Benchmark for SrNi2(PO4)2·2H2O (C2/m)

Volume
- calculated, r2SCAN+U+rVV10: 9.41 Å³/atom
- calculated, r2SCAN+U: 9.52 Å³/atom
- measured: 9.52 Å³/atom (296 K, diffraction)